Task: estimate the evGW0@r2SCAN result for monoclinic BaSrLaTaO6 (space group Cm).
Answer: theoretical minimum direct energy gap 5.772 eV and median optical transition energy 10.27 eV

Q: What does r2SCAN give for tetragonal KGaGeO4 (space group I-4) (I-4 configuration, 33% heteroatomic pairs)?
A: The mass per unit volume is 3.541 g/cc, the mean nearest-neighbour (NN) spacing is 1.883 angstrom, the unit-cell parameter a is 5.521 angstrom and the unit cell dimension c is 22.66 angstrom.

Task: estimate the PBEsol result for Co9AgCu2 (space group P-1).
Answer: D(E) averaged from about 0.4 eV below to about 0.4 eV above EF 1.180 states/eV per atom, spin polarization around the Fermi energy -72.37 % and largest local spin magnetic moment μ_spin 1.713 μB

Q: What does HSE06+D3 give for orthorhombic CuC2N3 (space group Cmcm) (uniaxial [001] strain of -2%) (remark: doubtful)?
A: The harmonic mean of the directional hole effective masses is 1.016 m_e.

Q: What does mBEEF give for orthorhombic Sr2Cu3O5 (space group Cmmm) (remark: doubtful: it includes the strain energy of another functional's geometry)?
A: The E_form is -1.68 eV/atom.

Task: estimate the PET-MAD-S 1.6 (machine-learned potential) result for monoclinic MgBeZn4S6 (space group Cm).
Answer: average volume per atom 19.1 Å³ per atom

Q: What does r2SCAN give for trigonal BaLaPd2P2 (space group P-3m1) ((0001) in-plane biaxial strain of -3.6%)?
A: The unit-cell parameter a is 4.090 angstrom, the unit cell dimension c is 8.995 angstrom, the mass per unit volume is 7.021 g/cc, the mean nearest-neighbour (NN) spacing is 2.652 angstrom, the minimum first-shell distance around Ba is 3.340 angstrom and the maximum first-shell Ba–neighbour separation r_max is 3.408 angstrom.

Task: estimate the HSE06 result for K5CuAs2 (space group R-3m).
Answer: average volume per atom 31.4 Å³ per atom
When K5CuAs2 (P63/mmc) is measured, the volume is 29.38 Å³/atom (diffraction).

Q: What does PBEsol give for tetragonal ordered Mg0.5Hg0.25Zn0.25S (space group I-42m)?
A: The bulk modulus B is 63 GPa.

Task: estimate the HSE06 result for hexagonal Mo4CuGeC2 (space group P-6m2).
Answer: lowest zone-centre optic mode frequency (negative when imaginary) 78.30 cm-1

Task: estimate the r2SCAN result for tetragonal TaIr3Mg2 (space group P4/mmm) (at p = 5 GPa).
Answer: average volume per atom 15.0 Å³ per atom

Task: estimate the MACE-MPA-0 (machine-learned potential) result for LuLiO2 (space group P63/mmc).
Answer: average volume per atom 14.4 Å³ per atom

Q: What does HSE06 give for monoclinic Sr6TeS4Se (space group C2/m) (at p = 1 GPa)?
A: The theoretical minimum direct energy gap is 3.298 eV and the harmonic mean of the directional hole effective masses is 0.505 m_e.

Task: estimate the GAM result for monoclinic TaW7 (space group C2/m).
Answer: E_form -0.05 eV/atom

Q: What does HSE06 give for CsMg2Zn2As3 (space group Pmmm)?
A: The theoretical minimum direct energy gap is 1.430 eV.

Task: estimate the r2SCAN result for orthorhombic In3B2SbAs4 (space group Imm2) (uniaxial [100] strain of -1.2%).
Answer: D(E) averaged from about 0.2 eV below to about 0.2 eV above EF 0.123 states/eV per atom and stress along the uniaxial loading direction (positive for tension) -0.723 GPa

Q: What does vdW-DF give for trigonal Ru3Ni2Cu (space group P3m1) (remark: doubtful: it includes the strain energy of another functional's geometry)?
A: The E_form is 0.17 eV/atom.

Task: estimate the PBEsol result for Zn2In2N2SO (space group Pm) (remark: without LO-TO splitting).
Answer: ω_max(Γ) 575 cm-1

Q: What does N12 give for Co3CuInSn (space group P3m1)?
A: The average volume per atom is 13.3 Å³ per atom.

Task: estimate the MACE-MPA-0 (machine-learned potential) result for Ge2Si11C (space group Imm2) (+2.4% biaxial strain in the (100) plane, other dimensions held).
Answer: E_strain 13.52 meV atom⁻¹ and avg. in-plane stress (+ = tension) 4.454 GPa

Task: estimate the LAK result for trigonal CSi5 (space group P3m1).
Answer: D(E) averaged from about 0.4 eV below to about 0.4 eV above EF 0.055 states/eV per atom

Q: What does SevenNet-0 (machine-learned potential) give for monoclinic Hf2ZrWNi2Si6 (space group Cm)?
A: The lowest zone-centre optic mode frequency (negative when imaginary) is -32.91 cm-1.

Q: What does r2SCAN+SOC give for monoclinic Sc5Ga4 (space group C2/m)?
A: The E_form is -0.58 eV/atom.

Q: What does LDA give for hexagonal TiMoS2Te2 (space group P-6m2)?
A: The D(E) averaged from about 0.2 eV below to about 0.2 eV above EF is 0.730 states/eV per atom.

Q: What does r2SCAN give for ZrPd2In (space group P4/mmm)?
A: The c13 is 93.25 GPa, the c33 is 162.2 GPa, the c44 is 27.74 GPa, the Poisson's ratio from the Hill-averaged bulk and shear moduli is 0.375, the polycrystalline P-wave velocity is 4.169 km/s and the transverse sound velocity vt of the polycrystalline aggregate is 1.866 km/s.

Q: What does LAK give for orthorhombic AlBiTe (space group Pnma)?
A: The average volume per atom is 35.8 Å³ per atom.

Q: What does SevenNet-l3i5 (machine-learned potential) give for tetragonal Ca2ScIn9 (space group I4/mmm)?
A: The average volume per atom is 25.3 Å³ per atom.

Task: estimate the r2SCAN+D3(BJ) result for Cl (space group Cmce) (at 1.5 GPa).
Answer: average volume per atom 23.5 Å³ per atom
In the lab, Cl (Cmce) at ambient pressure shows a volume of 29.12 Å³/atom (160 K, diffraction).

Task: estimate the PBEsol result for monoclinic Hf2TiSiO8 (space group P2/m) (at p = 9 GPa).
Answer: CBM effective mass 1.19 m_e

Q: What does HSE06 give for tetragonal KCuBi2O2Se2 (space group P-4m2)?
A: The theoretical Eg is 1.44 eV.

Q: What does PBEsol give for orthorhombic MgRuIn (space group Amm2)?
A: The average volume per atom is 16.8 Å³ per atom.

Task: estimate the LAK result for Sr2PdO3 (space group Immm).
Answer: theoretical minimum direct energy gap 1.144 eV